{"compound": "intermetallic W3Ru", "space_group": "P2/m, #10", "system": "applied [010]–[100] shear of +2.4%", "method": "PET-OMat-S (machine-learned potential)", "strain energy [meV atom⁻¹]": 3.061, "shear component of the stress tensor [GPa]": 2.592}
{"compound": "B2Cr2O7Sr", "space_group": "C2, #5", "method": "PBE+U", "total magnetic moment per atom [μB/atom]": 0.0}
{"compound": "BaCaTi2O6", "space_group": "I4mm", "system": "on the lattice of BaSrTi2O6", "method": "optB86b-vdW", "calculated band-gap energy [eV]": 2.0}
{"compound": "GeN2Zn", "space_group": "R3m, #160", "method": "PBE", "bulk modulus [GPa]": 141}
{"compound": "Pb2SSe", "system": "free-standing 2D crystal", "method": "LAK", "remark": "doubtful: it includes the strain energy of another functional's geometry", "ΔEf [eV per atom]": -0.6}
{"compound": "titanium aluminum nitride TiAl3N4", "space_group": "P-43m, #215", "method": "LDA", "frequency of the lowest Γ-point optical mode (negative values denote imaginary frequencies) [cm-1]": 228.9}
{"compound": "Hf2TiCN2", "space_group": "P3m1", "method": "PET-OMAD-S (machine-learned potential)", "frequency of the lowest Γ-point optical mode (negative values denote imaginary frequencies) [cm-1]": 107.2}
{"compound": "tin zirconium germanide SnZr3Ge4", "space_group": "P3m1, #156", "method": "PBE", "ΔEf [eV per atom]": 0.1}
{"compound": "RbPb2PBr2", "space_group": "P-6m2", "system": "-2% biaxial strain in the (0001) plane", "method": "PBE", "calculated band-gap energy [eV]": 0.4}
{"compound": "hexagonal Fe3Sn", "system": "under biaxial strain of +1% in the (0001) plane", "method": "r²SCAN", "DOS near EF (about ±0.2 eV) [states/eV per atom]": 0.571, "DOS spin polarization near EF [%]": -33.81, "maximum spin magnetic moment on a single atom [μ_B]": 2.731, "measured": "unstrained Fe3Sn (P63/mmc): ordered moment = 2.27 μB (single crystal, for Fe, 2 K, SQUID saturation magnetisation per Fe)"}
{"compound": "titanium bismuth iron oxide TiBiFe2O6", "space_group": "R3, #146", "system": "[0001] axis strained uniaxially by -2.25%", "method": "PBE", "remark": "not the ground state", "DOS near EF (about ±0.2 eV) [states/eV per atom]": 0.553, "DOS spin polarization near EF [%]": -99.96, "maximum spin magnetic moment on a single atom [μ_B]": 3.470}
{"compound": "sodium silver telluride Na5AgTe3", "space_group": "P-62m, #189", "method": "PET-OMAD-S (machine-learned potential)", "V/N [Å^3/atom]": 32}
{"compound": "cadmium telluride CdTe5", "space_group": "Pmna, #53", "method": "optB88-vdW", "remark": "doubtful: it includes the strain energy of another functional's geometry", "ΔEf [eV per atom]": 0.1}
{"compound": "tantalum manganese carbide TaMnC", "space_group": "I-4m2, #119", "method": "PBEsol", "remark": "not the ground state", "DOS near EF (about ±0.2 eV) [states/eV per atom]": 0.659, "DOS spin polarization near EF [%]": -23.77, "maximum spin magnetic moment on a single atom [μ_B]": 2.094}
{"compound": "BiPSe4", "space_group": "Cmcm, #63", "method": "PET-OMat-S (machine-learned potential)", "ΔEf [eV per atom]": -0.1}
{"compound": "titanium platinum nickel silicide Ti2PtNiSi4", "space_group": "Pm, #6", "system": "under biaxial strain of +1% in the (010) plane", "method": "r²SCAN", "DOS near EF (about ±0.2 eV) [states/eV per atom]": 0.562}
{"compound": "SSeZn2", "space_group": "R-3m, #166", "method": "PBEsol", "V/N [Å^3/atom]": 17}
{"compound": "indium gallium oxide InGa3O6", "space_group": "R3, #146", "system": "under biaxial strain of +1.5% in the (0001) plane", "method": "PBEsol", "calculated band-gap energy [eV]": 2.2, "measured": "(In0.25Ga0.75)2O3 (alloy): band gap = 4.55 eV (film)"}
{"compound": "Ta3GeO8", "space_group": "I-42m", "method": "MACE-MPA-0 (machine-learned potential)", "V/N [Å^3/atom]": 12}
{"compound": "potassium gallium selenide K3GaSe3", "space_group": "P21/c, #14", "system": "under biaxial strain of -1.5% in the (010) plane", "method": "PBE", "calculated band-gap energy [eV]": 2.1}
{"compound": "SnSSe", "space_group": "P2/m", "method": "PBE+D3(BJ)", "bulk modulus [GPa]": 34}
{"compound": "Sc2V", "space_group": "P-6m2", "method": "PBEsol", "D_calc [g/cm³]": 4.082, "⟨dNN⟩ [Å]": 2.808, "lattice parameter a [Å]": 4.699, "c-axis lattice parameter [Å]": 2.997, "d_avg (Sc site to first-shell neighbours) [Å]": 3.036}
{"compound": "BaSnTi2O6", "space_group": "I4mm", "method": "optB86b-vdW", "calculated minimum vertical band gap [eV]": 2.365}
{"compound": "In2STe", "space_group": "Fmmm, #69", "system": "under biaxial strain of -2% in the (100) plane", "method": "PBE", "strain energy [meV atom⁻¹]": 3.211, "half-trace of the in-plane stress tensor (compression negative) [GPa]": -0.838}
{"compound": "intermetallic Au4Cu5Sn3", "space_group": "P3m1, #156", "method": "PBE", "V/N [Å^3/atom]": 17}
{"compound": "barium vanadium chromium oxide Ba2VCrO6", "space_group": "P4/mmm, #123", "method": "LDA+U", "DOS near EF (about ±0.2 eV) [states/eV per atom]": 0.269, "DOS spin polarization near EF [%]": 99.97, "maximum spin magnetic moment on a single atom [μ_B]": 2.173}
{"compound": "Ca2SnVO6", "space_group": "P4/mmm", "method": "PET-OMat-S (machine-learned potential)", "frequency of the lowest Γ-point optical mode (negative values denote imaginary frequencies) [cm-1]": -130.4}
{"compound": "AsIn4N3", "space_group": "Pmm2, #25", "system": "at 10 gigapascals", "method": "TPSS", "calculated band-gap energy [eV]": 0.0}
{"compound": "intermetallic MoW", "space_group": "Cmmm, #65", "method": "PBE", "DOS near EF (about ±0.2 eV) [states/eV per atom]": 0.539, "average Fermi velocity [10⁵ m/s]": 7.562}
{"compound": "calcium zinc oxide CaZnO2", "space_group": "P-6m2, #187", "method": "revPBE", "conduction-band effective mass [m₀]": 0.20}
{"compound": "lithium iodide Li2I3", "space_group": "R-3c, #167", "system": "at 2 gigapascals", "method": "LDA", "DOS near EF (about ±0.2 eV) [states/eV per atom]": 0.901}
{"compound": "intermetallic Li3Pt", "space_group": "Fm-3m, #225", "method": "PBEsol", "ΔEf [eV per atom]": -0.4}